First-principles data

ZnSnO3 [C2/m] by GGA-PBE -> lattice constant a 13.04 Å, lattice constant b 3.276 Å, lattice constant c 6.175 Å, density 6.026 g/cm³, mean distance to the nearest neighbour 1.988 Å, β of the conventional cell 104.2 °
Ni4CoY [Cmmm, #65] by GGA-PBEsol -> lattice constant a 4.866 Å, lattice constant b 8.253 Å, lattice constant c 3.901 Å, density 8.111 g/cm³, mean distance to the nearest neighbour 2.446 Å
In2GaAlAs4 [P3m1] by GGA-PBEsol -> lattice constant a 4.142 Å, lattice constant c 13.69 Å, density 5.109 g/cm³, mean distance to the nearest neighbour 2.517 Å
MgCdSeTe [P3m1] by GGA-PBEsol -> lattice constant a 4.423 Å, lattice constant c 7.204 Å, density 4.670 g/cm³, mean distance to the nearest neighbour 2.641 Å
B1 VC by LDA -> lattice constant a 4.088 Å, density 6.122 g/cm³, mean distance to the nearest neighbour 2.044 Å, shortest distance from V to another atom 2.044 Å [experimental value: a = 4.173 Å (B1), density 5.81 g/cm³ (NaCl type, theoretical density)]
ZrHf3Se3STe4 [Cm, #8], +1.6% [010] uniaxial strain by PBE+D3(BJ) -> lattice constant a 26.30 Å, lattice constant b 3.838 Å, lattice constant c 6.532 Å, density 7.309 g/cm³, mean distance to the nearest neighbour 2.702 Å, shortest distance from S to its first shell of neighbours 2.515 Å
Al3LaC3 [P6_3/mmc, #194], pressurized to 6 GPa by GGA-PBEsol -> lattice constant a 3.427 Å, lattice constant c 17.62 Å, density 4.740 g/cm³, mean distance to the nearest neighbour 2.105 Å, shortest distance from C to its first shell of neighbours 1.976 Å, longest distance from C to its first shell of neighbours 2.085 Å
In3P2As [P3m1, #156] by GGA-PBE -> lattice constant a 4.266 Å, lattice constant c 10.46 Å, density 4.847 g/cm³, mean distance to the nearest neighbour 2.596 Å
Al3InZn2O8 [Cm, #8], -3% (100) biaxial strain by GGA-PBE -> lattice constant a 17.62 Å, lattice constant b 3.084 Å, lattice constant c 5.380 Å, density 5.191 g/cm³, mean distance to the nearest neighbour 1.909 Å, shortest distance from Al to its first shell of neighbours 1.773 Å
chalcopyrite ZnSiAs2 [I-42d], -3% biaxial strain in the (001) plane by GGA-PBEsol -> lattice constant a 5.426 Å, lattice constant c 11.25 Å, density 4.880 g/cm³, mean distance to the nearest neighbour 2.366 Å, shortest distance from Zn to its first shell of neighbours 2.405 Å, longest distance from Zn to its first shell of neighbours 2.405 Å [experimental value: unstrained ZnSiAs2 (chalcopyrite, I-42d): a = 5.606, c = 10.886 Å (298 K), density 4.7 g/cm³]
Pb3Sn2Si3 [R3m, #160] by GGA-PBE -> lattice constant a 4.483 Å, lattice constant c 44.68 Å, density 6.041 g/cm³, mean distance to the nearest neighbour 2.722 Å, shortest distance from Pb to its first shell of neighbours 2.711 Å, longest distance from Pb to its first shell of neighbours 2.966 Å
antiperovskite La3InN [Pm-3m] by r²SCAN -> lattice constant a 5.138 Å, density 6.679 g/cm³, mean distance to the nearest neighbour 2.782 Å, shortest distance from In to its first shell of neighbours 3.633 Å, longest distance from In to its first shell of neighbours 3.633 Å [experimental value: a = 5.128 Å (diffraction), density 6.821 g/cm³ (cubic, calculated from X-ray lattice parameter)]
SbFeO2F2 [C2/c, #15], pressurized to 4 GPa by r²SCAN -> lattice constant a 11.77 Å, lattice constant b 4.876 Å, lattice constant c 5.381 Å, density 5.514 g/cm³, mean distance to the nearest neighbour 1.950 Å, shortest distance from Sb to its first shell of neighbours 2.000 Å [experimental value: SbFeO2F2 (C2/c): a = 11.913, b = 4.96, c = 5.5 Å (single crystal, 293 K, single-crystal X-ray diffraction, on the paper's own axes)]
Al8NiTiPt2Co4 [Imm2, #44], +3% (001) biaxial strain by GGA-PBE -> lattice constant a 6.758 Å, lattice constant b 8.214 Å, lattice constant c 7.805 Å, density 7.269 g/cm³, mean distance to the nearest neighbour 2.513 Å, shortest distance from Ni to its first shell of neighbours 2.414 Å
TiO2 [P3_221, #154], +0.8% (0001) biaxial strain by GGA-PBEsol -> lattice constant a 5.758 Å, lattice constant c 6.207 Å, density 2.232 g/cm³, mean distance to the nearest neighbour 1.810 Å, shortest distance from Ti to its first shell of neighbours 1.810 Å, longest distance from Ti to its first shell of neighbours 1.810 Å [experimental value: unstrained TiO2 (rutile, P42/mnm): density 4.24 g/cm³ (specific gravity of mineral)]
HfVO4 [P-421m], no spin by GGA-PBEsol -> lattice constant a 4.664 Å, lattice constant c 6.052 Å, density 7.403 g/cm³, mean distance to the nearest neighbour 1.924 Å
Ta2LiKO6 [R3, #146] by GGA-PBEsol -> lattice constant a 5.542 Å, lattice constant c 13.89 Å, density 6.793 g/cm³, mean distance to the nearest neighbour 2.018 Å
OsSbSe [P21/c], +2.4% biaxial strain in the (001) plane by GGA-PBEsol -> lattice constant a 6.522 Å, lattice constant b 6.446 Å, lattice constant c 6.373 Å, density 10.60 g/cm³, mean distance to the nearest neighbour 2.528 Å, shortest distance from Se to its first shell of neighbours 2.468 Å [experimental value: unstrained OsSbSe (arsenopyrite type, P21/c): density 10.89 g/cm³ (298 K, X-ray density)]
V2TiHfO8 [Cmm2, #35], +2.4% [100] uniaxial strain by GGA-PBE -> lattice constant a 6.682 Å, lattice constant b 6.635 Å, lattice constant c 5.968 Å, density 5.726 g/cm³, mean distance to the nearest neighbour 1.913 Å, shortest distance from V to its first shell of neighbours 1.835 Å
enargite (Cu3AsS4), +0.5% (001) biaxial strain by GGA-PBE -> lattice constant a 7.501 Å, lattice constant b 6.506 Å, lattice constant c 6.166 Å, density 4.347 g/cm³, mean distance to the nearest neighbour 2.291 Å, shortest distance from As to its first shell of neighbours 2.289 Å [experimental value: Cu3AsS4 (Pmn21): a = 7.413, b = 6.44, c = 6.158 Å (diffraction, on the paper's own axes); unstrained Cu3AsS4 (enargite, Pmn21): density 4.37 g/cm³]
eta-Fe5Si3, -1% (0001) biaxial strain by GGA-PBE -> lattice constant a 6.636 Å, lattice constant c 4.706 Å, density 6.725 g/cm³, mean distance to the nearest neighbour 2.307 Å, shortest distance from Fe to its first shell of neighbours 2.292 Å, longest distance from Fe to its first shell of neighbours 2.842 Å [experimental value: unstrained Fe5Si3 (D8_8 type, P63/mcm): a = 6.75, c = 4.72 Å; unstrained Fe5Si3 (P63/mcm): density 6.474 g/cm³ (X-ray)]
Ti4ZrN5 [R-3m, #166], -0.8% (10-10) biaxial strain by GGA-PBE -> lattice constant a 3.063 Å, lattice constant c 37.15 Å, density 5.860 g/cm³, mean distance to the nearest neighbour 2.137 Å, shortest distance from Zr to its first shell of neighbours 2.245 Å, longest distance from Zr to its first shell of neighbours 2.252 Å
Mo3WO12 [Pm, #6] by rev-vdW-DF2 -> lattice constant a 3.869 Å, lattice constant b 3.722 Å, lattice constant c 14.17 Å, density 5.403 g/cm³, mean distance to the nearest neighbour 1.778 Å, β of the conventional cell 90.11 °
Y6Ni2Ga [Immm] by GGA-PBE -> lattice constant a 9.310 Å, lattice constant b 9.621 Å, lattice constant c 9.957 Å
PtMgSr3O6 [R-3c, #167] by GGA-PBE -> lattice constant a 9.729 Å, lattice constant c 11.23 Å, density 6.257 g/cm³, mean distance to the nearest neighbour 2.182 Å [experimental value: a = 9.643, c = 11.111 Å (293 K, diffraction)]
PdTe2 [P-3m1, #164], +3.6% (0001) biaxial strain by GGA-PBEsol -> lattice constant a 4.184 Å, lattice constant c 4.856 Å, density 8.155 g/cm³, mean distance to the nearest neighbour 2.732 Å, shortest distance from Pd to its first shell of neighbours 2.732 Å, longest distance from Pd to its first shell of neighbours 2.732 Å [experimental value: unstrained PdTe2 (Cd(OH)2 (C6) type, P-3m1): a = 4.035, c = 5.129 Å (single crystal, X-ray diffraction); unstrained PdTe2 (CdI2 type, P-3m1): density 8.29 g/cm³ (polycrystal)]
BeBr2 [Ibam, #72], +3% [001] uniaxial strain by PBE+D3(BJ) -> lattice constant a 5.511 Å, lattice constant b 10.30 Å, lattice constant c 5.664 Å, density 3.489 g/cm³, mean distance to the nearest neighbour 2.198 Å, shortest distance from Br to its first shell of neighbours 2.198 Å [experimental value: BeBr2 (Ibam): a = 5.569, b = 10.405, c = 5.543 Å (diffraction, on the paper's own axes); unstrained BeBr2 (Ibam): density 3.47 g/cm³ (298 K)]
Sn2CuAg2Ni3 [Pm, #6], +0.5% (010) biaxial strain by GGA-PBEsol -> lattice constant a 5.355 Å, lattice constant b 4.270 Å, lattice constant c 5.427 Å, density 9.887 g/cm³, mean distance to the nearest neighbour 2.574 Å, shortest distance from Cu to its first shell of neighbours 2.580 Å
Cd5S3Se2 [R3m], -0.5% biaxial strain in the (11-20) plane by GGA-PBEsol -> lattice constant a 4.178 Å, lattice constant c 51.13 Å, density 5.231 g/cm³, mean distance to the nearest neighbour 2.538 Å, shortest distance from Se to its first shell of neighbours 2.601 Å, longest distance from Se to its first shell of neighbours 2.629 Å
GaIn3 [Cmmm, #65] by GGA-PBEsol -> lattice constant a 4.551 Å, lattice constant b 4.919 Å, lattice constant c 8.460 Å, density 7.265 g/cm³, mean distance to the nearest neighbour 3.047 Å
hexagonal K3Sb, pressurized to 2 GPa by r²SCAN -> lattice constant a 5.857 Å, lattice constant c 10.30 Å, density 2.594 g/cm³, mean distance to the nearest neighbour 3.393 Å, shortest distance from Sb to its first shell of neighbours 3.381 Å, longest distance from Sb to its first shell of neighbours 3.785 Å [experimental value: K3Sb (Na3As type, P63/mmc) at ambient pressure: density 2.35 g/cm³; K3Sb (α, P63/mmc) at ambient pressure: a = 6.03, c = 10.69 Å]
MnCoNi6 [C2/m], -1% biaxial strain in the (001) plane by GGA-PBE -> lattice constant a 7.844 Å, lattice constant b 3.515 Å, lattice constant c 7.157 Å, density 8.761 g/cm³, mean distance to the nearest neighbour 2.474 Å, shortest distance from Co to its first shell of neighbours 2.480 Å